* SiO₂ (silicon dioxide) (#182), Ge_Si center, substituted fraction x = 1/12: PBE0@PBE calculated widest gap in the density of states around EF 7.800 eV, calculated energy of the lowest unoccupied state relative to the highest occupied state 7.800 eV [experiment: undoped SiO2 (α-quartz, P3121): band gap 8.9 eV]
* berndtite (tin(IV) sulfide) (#164), Ga_Sn center, 25% Ga doping, +1.6% biaxial strain in the (0001) plane: DFT-PBEsol calculated widest gap in the density of states around EF 0.546 eV, calculated energy of the lowest unoccupied state relative to the highest occupied state 0.000 eV [experiment: SnS2 (P-3m1): band gap 2.1 eV (n-type)]
* ordered Cd₀.₂₅Zn₀.₇₅S (#156), Ga_Cd center, substituted fraction x = 1/4: DFT-PBE calculated widest gap in the density of states around EF 1.427 eV, calculated energy of the lowest unoccupied state relative to the highest occupied state 0.000 eV [experiment: Cd0.25Zn0.75S (alloy, P63mc): band gap 3.2 eV (film, optical absorption)]
* ordered CdSe₀.₄Te₀.₆ (#8): DFT-PBE calculated widest gap in the density of states around EF 0.204 eV, calculated energy of the lowest unoccupied state relative to the highest occupied state 0.204 eV [experiment: CdSe0.4Te0.6 (alloy): band gap 1.32 eV (minimum of gap versus composition)]
* GeSi₅ (#119), B_Si center (site 2 of 3), substituted fraction x = 1/25: DFT (LDA) calculated widest gap in the density of states around EF 0.467 eV, calculated energy of the lowest unoccupied state relative to the highest occupied state 0.000 eV
* Hf3Si3N8 (R3), neutral Cu interstitial, 28-atom cell: DFT-PBEsol calculated widest gap in the density of states around EF 2.443 eV, calculated energy of the lowest unoccupied state relative to the highest occupied state 0.000 eV
* YInN₂ (#44), Cd_Y center (site 3 of 4), substituted fraction x = 1/8: HSEsol calculated widest gap in the density of states around EF 0.481 eV, calculated energy of the lowest unoccupied state relative to the highest occupied state 0.068 eV, largest local spin magnetic moment μ_spin 0.155 Bohr magnetons
* ordered Ge₀.₇₅Si₀.₂₅O₂ (#3), V_O⁰ center (site 2 of 4), periodic cell with 24 atoms: DFT-PBE calculated widest gap in the density of states around EF 1.580 eV, calculated energy of the lowest unoccupied state relative to the highest occupied state 1.580 eV